DFT results

According to HSE06, a two-dimensional structure of monoclinic BiSb3Se2Te4 (Cm, no. 8) (2 layers) (remark: doubtful) has an ionisation energy of 4.92 eV.

At the optB86b-vdW level, a two-dimensional structure of beta-gallium(II) sulfide (3 layers) shows an ionisation energy of 5.98 eV. As measured, GaS (P63/mmc) has an ionisation energy of 6.5 eV (ultraviolet photoemission in ultrahigh vacuum).

At the PBE level, the (110) surface of zinc-blende CdTe (F-43m) (7.0 Å film) shows an ionisation energy of 5.19 eV. Experiment gives the (110) surface of CdTe (F-43m) an ionisation energy of 5.8 eV ((110) face).

According to r²SCAN+D3(BJ)-ATM, the (010) surface of orthorhombic InScYN3 (Imm2, no. 44) (7.1 Å film) has an ionisation energy of 3.93 eV.

At the PBE level, the (111) surface of cubic barium fluoride (10.9 Å film) shows an ionisation energy of 7.27 eV.

At the PBEsol level, the (110) surface of cubic AlN (aluminum nitride) (F-43m, no. 216) (6.2 Å film) shows an ionisation energy of 5.80 eV. In experiments on AlN (P63mc), the ionisation energy is 9.5 eV (air-exposed epitaxial film, unchanged after sputter and anneal, synchrotron ARUPS).

According to PBE0@PBE, a two-dimensional structure of orthorhombic ZnSn5O6 (Pmm2, no. 25) (2 layers) (remark: doubtful) has an ionisation energy of 4.89 eV.

At the PBE+D3(BJ) level, a two-dimensional structure of tetragonal bismuth chloride oxide (3 layers) shows an ionisation energy of 7.48 eV.

According to PBEsol, the (010) surface of InAl3N4 (Cm) (8.0 Å film) has an ionisation energy of 5.49 eV.

At the HSE06@PBE level, the (11-20) surface of trigonal GeSi5 (P3m1, no. 156) (3.9 Å film, hydrogen-capped) shows an ionisation energy of 5.48 eV.

At the PBE level, a two-dimensional structure of monoclinic Mo2W2S5Te3 (Cm, no. 8) (1 layer) (remark: doubtful) shows an ionisation energy of 4.61 eV.

According to r²SCAN+D4, the (11-20) surface of rhombohedral GaIn3N4 (R3m, no. 160) (8.6 Å film) has an ionisation energy of 5.35 eV.

At the PBEsol level, the (11-20) surface of rhombohedral Sr2OS (R-3m, no. 166) (3.9 Å film) shows an ionisation energy of 4.27 eV.

According to PW91, a two-dimensional structure of ZrHf2S6 has an ionisation energy of 6.49 eV.

At the PBEsol level, the (110) surface of cubic gallium antimonide (8.6 Å film) shows an ionisation energy of 4.55 eV. When it is measured, the ionisation energy is 4.79 eV (single crystal, (110) face, 1x1 surface).

According to PBEsol+D3, the (10-10) surface of wurtzite MgTe (P63mc) (11.9 Å film) has an ionisation energy of 5.83 eV.

According to PBEsol, the (11-20) surface of In4GaAs2Sb3 (R3m) (6.7 Å film) has an ionisation energy of 4.73 eV.

According to r2SCAN, the (10-11) surface of trigonal tellurium (P3_121, no. 152) (9.5 Å film) has an ionisation energy of 4.61 eV. When Te (P3121) is measured, the ionisation energy is 4.9 eV (sum of gap and electron affinity).

At the PBE level, the (110) surface of orthorhombic PtBa2H6 (Cmce, no. 64) (8.2 Å film) shows an ionisation energy of 3.73 eV.

According to r²SCAN+rVV10, the (110) surface of chalcopyrite zinc tin antimonide (8.9 Å film) has an ionisation energy of 4.70 eV.

At the WC level, the (100) surface of monoclinic HfTiO4 (hafnium titanate) (C2/m, no. 12) (5.0 Å film) shows an ionisation energy of 5.68 eV.

According to PBE+D3(BJ), a two-dimensional structure of rhombohedral Ga2SeS (R3m, no. 160) (2 layers) (remark: doubtful) has an ionisation energy of 5.97 eV.

At the r²SCAN+rVV10 level, the (010) surface of arsenopyrite iron sulfarsenide (11.2 Å film) (remark: doubtful) shows an ionisation energy of 4.95 eV.

According to HSE06@PBE, the (0001) surface of β-silicon nitride (P6_3/m, no. 176) (5.8 Å film) has an ionisation energy of 7.01 eV.

According to HSE06@PBE, the (010) surface of monoclinic AlGaAsP (Cm, no. 8) (5.9 Å film) has an ionisation energy of 5.79 eV.

According to r²SCAN+rVV10, the (001) surface of karrooite (MgTi2O5) (Cmcm) (15.2 Å film) has an ionisation energy of 6.44 eV.

At the HSE06@PBE level, the (11-20) surface of Pb2SSe (R-3m) (8.6 Å film) shows an ionisation energy of 5.14 eV.

At the PBE0@PBE level, the (010) surface of monoclinic GaPN2O (Cm, no. 8) (8.8 Å film) shows an ionisation energy of 8.53 eV.

According to r2SCAN, the (110) surface of orthorhombic SnSeS (Imma, no. 74) (10.6 Å film) has an ionisation energy of 6.05 eV.

At the PBEsol level, the (110) surface of anatase (titania) (6.7 Å film) shows an ionisation energy of 6.54 eV. In experiments on TiO2 (anatase, I41/amd), the ionisation energy is 7.3 eV (valence band maximum relative to vacuum).

At the r2SCAN level, a two-dimensional structure of monoclinic PtZrSe4 (P2/m, no. 10) (4 layers) (remark: doubtful: the cells may differ in a second way, such as a distortion that only some of them made, so their differences needn't come from the stated change) shows an ionisation energy of 5.28 eV.

At the rev-vdW-DF2 level, the (111) surface of fluorite-type strontium fluoride (13.5 Å film) shows an ionisation energy of 7.85 eV. In the lab, SrF2 (Fm-3m) shows an ionisation energy of 10.96 eV (printed as work function, counted from valence band top).